Simulation summary

- WS2:Sb ([Sb] = 10^18.5 cm⁻³, growth temperature 650 °C, anion share 0.3): VASP (PBEsol with hybrid band edges) log10 p (cm^-3) 16.15, supersaturation (μ − μ_sat) 0.997 eV
- SnF4 (space group I4/mmm): r2SCAN+rVV10 ΔHf -2.67 eV atom⁻¹ [lab value: formation enthalpy = -1188 kJ/mol (298.15 K)]
- VFeP2 (space group P6_3/mmc): DFT-r2SCAN (remark: the magnetic order is undecided) total magnetic moment per atom 0.00 Bohr magnetons per atom
- zinc hexafluorostannate (ZnSnF6) (space group R-3): DFT-r2SCAN volume per atom 13.3 Å^3/atom [lab value: volume = 13.55 Å³/atom (diffraction)]
- LaRhSi3 (space group I4mm): DFT-r2SCAN volume per atom 18.0 Å^3/atom
- (110)-oriented YTaON2 surface (space group Ama2): DFT-r2SCAN surface energy per unit area 1.29 J/m²
- BaPd5 (space group P6/mmm): DFT-PBEsol theoretical density 9.91 g/cm³, Fermi-level density of states 0.93 per eV per atom [lab value: density = 9.66 g/cm³ (CaCu5 type, X-ray density, X-ray powder diffraction)]
- TaIrTe2 (space group P3m1): DFT-HSE06 calculated band gap 0.84 eV
- HfO2: monoclinic HfO2 with 1 F and 2 H added, and 1 O removed, in charge state +1, structure 8a9698: our DFT code (PBEsol) energy change from the start -0.61 eV
- (103)-oriented Hf2Pd surface (space group I4/mmm): DFT-PBE surface energy per unit area 1.62 J/m²
- Si with 20% Ge, doped with 10^19.5 cm⁻³ Ga, grown at 600 °C: HSE (25% exact exchange in Si, 33% in Ge) defect energies with mass action (remark: an upper limit) log₁₀ of the concentration of compensating charges in cm⁻³ 12
- YO (space group Fm-3m), (331) surface: DFT-PBE surface energy per unit area 0.86 J/m²
- TiV2Ru5Ge2 (space group P4/nmm): DFT-r2SCAN theoretical density 9.82 g/cm³, energy above the lowest-energy combination of other phases -2 meV/atom, cohesive energy per atom 5.87 eV atom⁻¹, Fermi-level density of states 0.21 per eV per atom
- SrRu2Ge2 (space group I4/mmm), (001) surface, another cut: DFT-PBE surface energy per unit area 0.99 J/m²
- Ba2PdPt2 (space group Cmce), (010) surface: RPBE DFT (RPBE) adsorption energy for H* -0.26 eV, DFT (RPBE) adsorption energy for N* 1.11 eV, RPBE adsorption energy of H relative to that of N -1.36 eV
- CsNaWO4 (space group I-4): DFT-r2SCAN theoretical density 4.25 g/cm³, energy above the lowest-energy combination of other phases 31 meV/atom, cohesive energy per atom 5.33 eV atom⁻¹